DFT results

Formula & Symmetry & System & Theory & Theoretical direct gap E$_g$,dir [eV] & experimental value \\
\hline
orthorhombic SrAl$_2$O$_4$ & Pnma & - & DD-r²SCANH & 7.792 & SrAl2O4 (P21): band gap 6.5 eV \\
tetragonal ordered Zr$_{0.5}$Ti$_{0.5}$O$_2$ & I-4m2 & - & MS-PBEl & 2.885 & Zr0.5Ti0.5O2 (alloy, Pbcn): band gap 3.65 eV (diffuse reflectance at room temperature) \\
orthorhombic BeZn$_4$Se$_3$Te$_2$ & Imm2 & -0.5% uniaxial strain parallel to [010] & RS-DDH & 2.280 & - \\
hexagonal YTeH & P-6m2 & -1.2% uniaxial strain parallel to [0001] & PBEsol+SOC & 1.278 & - \\